Computed values

[AM05] TlRbK2Cl4 [P2/m] (remark: doubtful): m_h* (harmonic average over directions) = 1.855 m₀
[DFT-PBEsol] Ni8In [I4/mmm], ferromagnetic order: net magnetic moment μ = 0.3 μB/atom
[rev-vdW-DF2] WNbRe2Te8 [Imm2] (remark: doubtful: the average over energy may be far from the value at the Fermi level itself, and can even change the other way): DOS within ~0.4 eV of E_F = 0.609 states/eV per atom
[optPBE-vdW] Fe5Ni4Si3 [Imm2] (remark: doubtful: it includes the strain energy of another functional's geometry): formation enthalpy = -0.2 eV/atom
[DFT-PBEsol] PbNa2GeO4 [I222]: formation enthalpy = -1.6 eV/atom
[r2SCAN+rVV10] SnGeSe2 [Pm], +1.5% uniaxial strain along [010], other dimensions held: m_h* (harmonic average over directions) = 0.356 m₀, elastic strain energy = 1.272 meV/atom, uniaxial tensile stress (negative in compression) = 1.161 GPa
[DFT-PBE] Ti3RuFe2Ge3 [Ima2]: lattice parameter along the a axis = 7.095 Å, b lattice parameter = 11.00 Å, c-axis length = 6.507 Å
[DFT (r2SCAN)] BaAl2Hf2O8 [P-3], same cell size and shape as BaAl2Ti2O8: c13 = 88.57 GPa, c33 = 130.9 GPa, c44 = 15.33 GPa, VRH Poisson's ratio = 0.414, longitudinal wave speed c_L in a polycrystal = 5.010 km/s, aggregate shear-wave velocity V_S = 1.915 km/s
[r2SCANh] Ruddlesden-Popper Sr2TiO4, (001) in-plane biaxial strain of +1.5%, no out-of-plane cell relaxation: calculated E_g (direct) = 3.343 eV
[r2SCAN+rVV10] SrGe2I6 [C2/m], under biaxial strain of +2% in the (001) plane: V/N = 40 Å3/atom
[hybrid DFT (HSE06)] SrRh2Se6 [P-31m] (remark: without LO-TO splitting): top zone-centre optical mode = 212 cm^-1
[DFT (LDA)] SrCF [C2/m]: polycrystalline shear modulus in the Voigt-Reuss-Hill approximation = 26.95 GPa, VRH Young's modulus = 71.69 GPa, VRH Poisson's ratio = 0.330, longitudinal wave speed c_L in a polycrystal = 5.170 km/s, aggregate shear-wave velocity V_S = 2.605 km/s
[GLLB-SC] Pb4SbBr5 [C2/m]: m_h* (harmonic average over directions) = 0.279 m₀
[DFT (r2SCAN)] Zr8V [I4/mmm], (001) in-plane biaxial strain of +3%, no out-of-plane cell relaxation (remark: doubtful): elastic strain energy = 23.98 meV/atom
[HSE06+D3(BJ)] C8H7BrO2 [P-1]: V/N = 11 Å3/atom [lab value: volume 10.70 Å³/atom (173 K, diffraction)]
[rev-vdW-DF2] FeV2S6 [C2/m]: crystal density = 3.850 g/cc, average nearest-neighbor distance = 2.266 Å, lattice parameter along the a axis = 14.78 Å, b lattice parameter = 3.167 Å, c-axis length = 6.915 Å, lattice parameter β (conventional cell) = 111.1 degrees